Simulation summary

ordered Ga0.2Al0.8N in Immm, at 9 GPa by GW (G₀W₀@r²SCAN) → computed smallest valence-to-conduction band gap at the same k-point 5.534 eV
AgAl in Pmma by HSE06 (remark: doubtful: it includes the strain energy of another functional's geometry) → heat of formation -0.02 eV atom⁻¹
CaMg2PdPt in Cmcm by HSE06 → computed energy band gap 0.00 eV
GaS in R-3m by r²SCAN+D3(BJ) → lattice parameter a 3.586 Å, unit-cell parameter c 23.17 Å, D_calc 3.930 g/cm3, mean nearest-neighbour distance 2.329 Å, shortest Ga nearest-neighbor distance 2.329 Å [lab value: a = 3.605, c = 23.45 Å (3-layer polytype, powder X-ray diffraction); GaS (P63/mmc): density 3.86 g/cm³ (298 K)]